Calculated properties

[HSE06 hybrid DFT] Li2Si3O7 (Pbcm): calculated direct gap Eg^dir = 7.25 eV
[HSE06 hybrid DFT] Na2Mg5P4O16 (#2): calculated direct gap Eg^dir = 7.03 eV
[HSE06 hybrid DFT] Zn5TeSe4 (#119): calculated direct gap Eg^dir = 2.11 eV, calculated Eg^SOC = 1.88 eV
[HSE06 hybrid DFT] NiHg2K2Br8 (#12): calculated direct gap Eg^dir = 2.74 eV, calculated Eg^SOC = 2.73 eV
[HSE06 hybrid DFT] TiSn4O10 (P-1): calculated direct gap Eg^dir = 3.68 eV, calculated Eg^SOC = 3.69 eV
[HSE06 hybrid DFT] Mg2SrSb2 (#164): calculated direct gap Eg^dir = 2.20 eV
[HSE06 hybrid DFT] Mg3Nb4O12F2 (R-3m): calculated direct gap Eg^dir = 4.47 eV, calculated Eg^SOC = 4.01 eV
[HSE06 hybrid DFT] GaInBr4 (#13): calculated direct gap Eg^dir = 3.64 eV
[HSE06 hybrid DFT] BeAg2SiS4 (#82): calculated direct gap Eg^dir = 3.56 eV, calculated Eg^SOC = 3.42 eV
[HSE06 hybrid DFT] CaBi2Te4 (R-3m): calculated direct gap Eg^dir = 1.61 eV, calculated Eg^SOC = 0.53 eV, ρ = 6.39 g/cm³, energy relative to competing phases = 23 meV/atom
[HSE06 hybrid DFT] NbMgLiO4 (#95): calculated direct gap Eg^dir = 5.50 eV, calculated Eg^SOC = 5.46 eV
[HSE06 hybrid DFT] gamma-gallium selenide: calculated direct gap Eg^dir = 1.60 eV; vs experiment: band gap = 2.0 eV
[HSE06 hybrid DFT] potassium tetrasilicate (K2Si4O9) (#2): calculated direct gap Eg^dir = 6.26 eV, ρ = 2.26 g/cm³, energy relative to competing phases = -11 meV/atom; vs experiment: K2Si4O9 (amorphous): density = 2.387 g/cm³
[HSE06 hybrid DFT] AlGa3P4 (#121): calculated direct gap Eg^dir = 2.30 eV
[HSE06 hybrid DFT] CdMg4Se5 (#36): calculated direct gap Eg^dir = 3.20 eV, calculated Eg^SOC = 3.07 eV
[HSE06+D3] BiSb3S6 (#11): calculated direct gap Eg^dir = 1.60 eV, calculated Eg^SOC = 1.35 eV, ρ = 5.50 g/cm³, energy relative to competing phases = 2 meV/atom
[optB86b-vdW] α-lead(II) oxide: calculated direct gap Eg^dir = 2.18 eV; vs experiment: smallest direct gap = 2.84 eV (300 K, optical absorption)
[HSE06 hybrid DFT] CuAu-I-type Ga2SbAs: calculated direct gap Eg^dir = 0.66 eV, calculated Eg^SOC = 0.46 eV; vs experiment: GaAs0.5Sb0.5 (alloy, F-43m): band gap = 0.81 eV
[HSE06 hybrid DFT] silicon pyrophosphate (SiP2O7) (#176): calculated direct gap Eg^dir = 8.30 eV
[HSE06 hybrid DFT] InTeS (#14): calculated direct gap Eg^dir = 1.04 eV, calculated Eg^SOC = 0.48 eV
[HSE06 hybrid DFT] Ge2SiSe6 (#15): calculated direct gap Eg^dir = 2.35 eV, calculated Eg^SOC = 2.19 eV
[HSE06 hybrid DFT] empressite (AgTe): calculated direct gap Eg^dir = 0.87 eV; vs experiment: band gap = 0.73 eV (orthorhombic)
[r²SCAN+rVV10] anorpiment (arsenic trisulfide): calculated direct gap Eg^dir = 2.25 eV; vs experiment: As2S3 (phase not stated): smallest direct gap = 2.9 eV (single crystal, optical absorption and reflectivity)
[HSE06 hybrid DFT] Pb4SeS3 (#166): calculated direct gap Eg^dir = 0.79 eV